Calculated properties

lithium tungstate (Fd-3m, cubic), -1.2% biaxial strain in the (001) plane / PBEsol / ρ: 5.852 g/cc / mean NN distance: 1.880 angstrom / d_min(O–first shell): 1.794 angstrom / longest O–X distance (X = first-shell neighbor): 1.794 angstrom / strain along the (001) plane normal: 1.334 %
Ru3Cu3Al2 (R-3m, rhombohedral) / PBE / ρ: 8.438 g/cc / mean NN distance: 2.570 angstrom / lattice parameter along the a axis: 4.252 angstrom / c lattice constant: 20.66 angstrom / d_avg (Ru site to first-shell neighbours): 2.734 angstrom
Rb2ZrF6 (P-3m1) / PBE / ρ: 3.746 g/cc / mean NN distance: 2.240 angstrom / lattice parameter along the a axis: 6.250 angstrom / c lattice constant: 4.929 angstrom / mean bond length between the Zr site and its 6 nearest neighbours: 2.032 angstrom; vs measured: a = 6.16, c = 4.82 Å (diffraction)
WNbS2Te2 (P-6m2, hexagonal) / PBE+D3(BJ) / ρ: 7.849 g/cc / mean NN distance: 2.601 angstrom / lattice parameter along the a axis: 3.386 angstrom / c lattice constant: 12.70 angstrom / mean bond length between the Nb site and its 6 nearest neighbours: 2.486 angstrom
Cs4Sb3Br3 (Cm) / PBEsol / ρ: 4.219 g/cc / mean NN distance: 3.243 angstrom / lattice parameter along the a axis: 10.11 angstrom / unit-cell edge length b: 8.964 angstrom / c lattice constant: 10.71 angstrom / lattice parameter β (conventional cell): 112.8 deg
WS3 (Pm-3m), +4.5% biaxial strain in the (001) plane / r2SCAN / ρ: 4.260 g/cc / mean NN distance: 2.367 angstrom / d_min(S–first shell): 2.295 angstrom / longest S–X distance (X = first-shell neighbor): 2.438 angstrom / strain along the (001) plane normal: -1.616 %
MnPtNi2 (Pmm2) / PBEsol / ρ: 12.38 g/cc / mean NN distance: 2.527 angstrom / lattice parameter along the a axis: 2.696 angstrom / unit-cell edge length b: 4.175 angstrom / c lattice constant: 4.378 angstrom / mean bond length between the Mn site and its 12 nearest neighbours: 2.599 angstrom
titanium dioxide (R32, rhombohedral) / PBE / ρ: 1.888 g/cc / mean NN distance: 1.825 angstrom / lattice parameter along the a axis: 8.995 angstrom / c lattice constant: 9.023 angstrom / mean bond length between the Ti site and its 4 nearest neighbours: 1.825 angstrom; vs measured: TiO2 (phase not stated): density = 4.26 g/cm³ (theoretical density)
CaMgTa2N4 (I-4m2) / PBE / ρ: 8.960 g/cc / mean NN distance: 2.204 angstrom / lattice parameter along the a axis: 4.440 angstrom / c lattice constant: 9.069 angstrom / mean bond length between the Ca site and its 6 nearest neighbours: 2.266 angstrom
BaMgOS (Cmcm, orthorhombic) / r2SCAN / ρ: 4.255 g/cc / mean NN distance: 2.317 angstrom / lattice parameter along the a axis: 4.102 angstrom / unit-cell edge length b: 12.95 angstrom / c lattice constant: 6.165 angstrom / mean bond length between the Mg site and its 2 nearest neighbours: 1.938 angstrom
Ta3GeO8 (I-42m, tetragonal) / PBEsol / ρ: 9.380 g/cc / mean NN distance: 1.970 angstrom / lattice parameter along the a axis: 5.002 angstrom / c lattice constant: 10.52 angstrom / d_avg (Ta site to first-shell neighbours): 2.108 angstrom
MoVTe4 (P-6m2, hexagonal) / rev-vdW-DF2 / ρ: 7.221 g/cc / mean NN distance: 2.717 angstrom / lattice parameter along the a axis: 3.559 angstrom / c lattice constant: 13.78 angstrom / mean bond length between the Te site and its 3 nearest neighbours: 2.717 angstrom
KCaLuH6 (P-6m2) / PBEsol / ρ: 4.212 g/cc / mean NN distance: 2.233 angstrom / lattice parameter along the a axis: 5.838 angstrom / c lattice constant: 3.475 angstrom / mean bond length between the Ca site and its 6 nearest neighbours: 2.230 angstrom
Nowotny–Juza lithium zinc phosphide, +0.75% uniaxial strain along [110] / PBEsol / ρ: 3.738 g/cc / mean NN distance: 2.456 angstrom / d_min(Zn–first shell): 2.455 angstrom / longest Zn–X distance (X = first-shell neighbor): 2.467 angstrom / mean lateral strain ε_lat: -0.134 %
Sb2AlAs3 (P3m1, trigonal) / PBEsol (remark: doubtful) / ρ: 4.698 g/cc / c lattice constant: 12.96 angstrom / mean bond length between the Sb site and its 4 nearest neighbours: 2.874 angstrom
Zn2C (Fm-3m, cubic) / PBEsol / ρ: 7.028 g/cc / mean NN distance: 2.221 angstrom / lattice parameter along the a axis: 5.129 angstrom / mean bond length between the Zn site and its 4 nearest neighbours: 2.221 angstrom
NaNbS2 (P63/mmc, hexagonal) / PBEsol / ρ: 4.278 g/cc / mean NN distance: 2.562 angstrom / lattice parameter along the a axis: 3.374 angstrom / c lattice constant: 14.17 angstrom / mean bond length between the Na site and its 14 nearest neighbours: 3.149 angstrom; vs measured: a = 3.336, c = 14.52 Å
Zr4AlN3 (P63/mmc, hexagonal) / PBE / ρ: 6.302 g/cc / mean NN distance: 2.367 angstrom / lattice parameter along the a axis: 3.246 angstrom / c lattice constant: 25.06 angstrom / d_avg (Zr site to first-shell neighbours): 2.288 angstrom
Co2NiMn (I4/mmm, tetragonal) / PBE / ρ: 8.419 g/cc / mean NN distance: 2.491 angstrom / lattice parameter along the a axis: 3.523 angstrom / mean bond length between the Mn site and its 12 nearest neighbours: 2.528 angstrom
Sc4PO4Cl (C2/m, monoclinic) / PBE / ρ: 3.113 g/cc / mean NN distance: 2.147 angstrom / lattice parameter along the a axis: 12.38 angstrom / unit-cell edge length b: 3.542 angstrom / c lattice constant: 8.045 angstrom / lattice parameter β (conventional cell): 110.2 deg
germanium monohydride (P42/mmc, tetragonal) / PBEsol / ρ: 5.267 g/cc / mean NN distance: 2.058 angstrom / lattice parameter along the a axis: 2.756 angstrom / c lattice constant: 6.112 angstrom / mean bond length between the Ge site and its 4 nearest neighbours: 2.058 angstrom
AgBr (F-43m) / PBE / ρ: 4.966 g/cc / mean NN distance: 2.732 angstrom / lattice parameter along the a axis: 6.309 angstrom / mean bond length between the Br site and its 4 nearest neighbours: 2.732 angstrom; vs measured: AgBr (cubic, Fm-3m): density = 6473 kg/m³ (293 K)
VMoSe5 (Pm, monoclinic), at 2.5 GPa / PBE (remark: doubtful: the cells may differ in a second way, such as a distortion that only some of them made, so their differences needn't come from the stated change) / ρ: 5.724 g/cc / mean NN distance: 2.407 angstrom / d_avg (V site to first-shell neighbours): 2.532 angstrom
Ga6SbPS4 (C2/m, monoclinic) / PBE / ρ: 4.972 g/cc / mean NN distance: 2.548 angstrom / lattice parameter along the a axis: 12.78 angstrom / unit-cell edge length b: 3.709 angstrom / c lattice constant: 10.78 angstrom / lattice parameter β (conventional cell): 113.9 deg